Calculated properties

We ran HSE06 on GdIr2Ga2 (I4/mmm) and found that its electronic DOS in a window of about ±0.2 eV centered on the Fermi energy is 0.387 states/eV per atom, its spin polarization around the Fermi energy is -12.04 %, its Hill shear modulus is 64.91 GPa, its Young's modulus E in the Hill approximation is 169.2 GPa, its stiffness matrix element C11 is 232.2 GPa and its stiffness matrix element C12 is 100.0 GPa.

When La3SnO2 (Fmmm) is calculated with r2SCAN, the cell length a is 6.822 angstrom, the length of lattice vector b is 6.826 angstrom, the c-axis lattice parameter is 12.24 angstrom, the density is 6.610 g/cm3, the avg. NN distance r_NN is 2.605 angstrom and the average distance from Sn to its 22 nearest neighbors is 3.894 angstrom.

We ran r2SCAN on cubic ReO3 (Pm-3m) and found that its electronic DOS in a window of about ±0.2 eV centered on the Fermi energy is 0.216 states/eV per atom, its mean magnitude of the group velocity on the Fermi surface is 8.867 10⁵ m/s, its direction-averaged ω_p is 5.866 eV and its ρ_0λ averaged over transport directions is 13.00 10⁻¹⁶ Ω m². When it is measured, the plasma energy is 5.5 eV.

When CaPb2Br2Cl4 (Cm) is calculated with vdW-DF-C09 (remark: doubtful), the directionally averaged hole effective mass (harmonic mean) is 1.488 m_0.

When Rb2AuBr (R-3m) is calculated with SevenNet-0+D3(BJ) (machine-learned potential) (remark: doubtful: it relaxed to a cell whose proportions differ from the given one's by over 8%), the lowest optical-branch frequency at the BZ center (negative for an imaginary mode) is 48.02 cm⁻¹.

When CaZn2Si (R-3m) is calculated with PET-MAD-S 1.6 (machine-learned potential), the bulk modulus B is 52 GPa.

We ran HSE06 on Ca2PtBi3 (R32) and found that its electronic DOS in a window of about ±0.4 eV centered on the Fermi energy is 0.359 states/eV per atom and its highest zone-center phonon frequency of the computed cell is 187.6 cm⁻¹.

We ran r2SCAN on Mo2Ru4AgAl (R-3m) (remark: without LO-TO splitting) and found that its highest optical phonon frequency at Γ is 365 cm⁻¹.

When VTe2 (P-6m2) is calculated with SOGGA, the net magnetization is 0.30 Bohr magnetons per atom.

When MgCdSn2Bi4 (I-4) is calculated with r2SCAN+rVV10 (remark: doubtful: it includes the strain energy of another functional's geometry), the heat of formation is 0.03 eV atom⁻¹.

We ran r2SCAN0 on InGaV2O8 (C2/m) and found that its calculated min. direct gap is 5.845 eV.

We ran r2SCAN on Mg2Cd2ZnTe5 (I-4m2) and found that its heat of formation is -0.75 eV atom⁻¹.

When Mg3ZnO4 (Pmm2) is calculated with HSE06 (remark: doubtful: it includes the strain energy of another functional's geometry), the heat of formation is -2.47 eV atom⁻¹.

We ran r2SCAN on InScO3 (R3c) (on the lattice of YScO3) and found that its calculated min. direct gap is 3.147 eV.

We ran evGW@r2SCAN on Bi2SeO6 (Ccce) and found that its calculated min. direct gap is 3.929 eV.

When Tl3NbS4 (I-43m) is calculated with PBEsol, the heat of formation is -0.63 eV atom⁻¹.